{"formula": "InSbO4", "sg": "I-4", "xc": "DFT-HSE06", "average volume per atom [Å³/atom]": 24}
{"formula": "trigonal Rh2In3", "sg": "P-3m1", "xc": "vdW-DF-cx", "average volume per atom [Å³/atom]": 19}
{"formula": "tetragonal Lu3LiAl2", "sg": "P4/mmm", "xc": "DFT-HSE06", "average volume per atom [Å³/atom]": 23}
{"formula": "ScTiP2", "sg": "R-3m", "case": "at 10 GPa", "xc": "r2SCAN+D3(BJ)", "average volume per atom [Å³/atom]": 16}
{"formula": "vacancy-ordered double perovskite cesium hexabromotellurate", "sg": "Fm-3m", "measured": "volume = 35.85 Å³/atom (diffraction)", "xc": "DFT-PBEsol", "average volume per atom [Å³/atom]": 36}
{"formula": "orthorhombic Sc2Y3AlN6", "sg": "Cmmm", "xc": "DFT-r2SCAN", "average volume per atom [Å³/atom]": 13}
{"formula": "A15 Ta3Au", "sg": "Pm-3n", "case": "+0.5% uniaxial strain along [001]", "measured": "unstrained Ta3Au (Pm-3n): volume = 17.78 Å³/atom (diffraction)", "xc": "EAM (force field)", "average volume per atom [Å³/atom]": 19}
{"formula": "rhombohedral BaPdCuGa", "sg": "R3m", "case": "-3% isotropic strain within the (0001) plane", "xc": "TM", "average volume per atom [Å³/atom]": 22}
{"formula": "orthorhombic CsK2Bi", "sg": "Immm", "xc": "PET-MAD-S 1.6 (machine-learned potential)", "average volume per atom [Å³/atom]": 42}
{"formula": "tetragonal Ta3In", "sg": "P4/mmm", "case": "+1.2% isotropic strain within the (100) plane", "xc": "HISS+SOC", "average volume per atom [Å³/atom]": 19}
{"formula": "orthorhombic GeO2 (germanium oxide)", "sg": "Cmc21", "measured": "GeO2 (P42/mnm): volume = 9.21 Å³/atom (diffraction)", "xc": "r2SCAN+rVV10", "average volume per atom [Å³/atom]": 11}
{"formula": "Be4Te3O", "sg": "P-43m", "xc": "DFT-r2SCAN", "average volume per atom [Å³/atom]": 18}